Simulation summary

compound; symmetry; case; theory; remark; result; experiment
Nb2S3Se; -; 2D sheet, +1.2% biaxial strain in its plane; DFT (LDA); doubtful; work function Φ 6.20 eV; -
MgSnN2; R3m; -; HSEsol; -; calculated electronic band gap 0.64 eV; MgSnN2 (alloy, Fm-3m): band gap 2.3 eV
rutile TiO2; P4_2/mnm; -; vdW-DF; -; frequency of the lowest Γ-point optical mode (negative values denote imaginary frequencies) -130.5 cm^-1; -
Cs2RbBiF6; Fm-3m; -; DFT-PBEsol; -; reciprocal of the direction-averaged inverse hole effective mass 1.440 m_0; -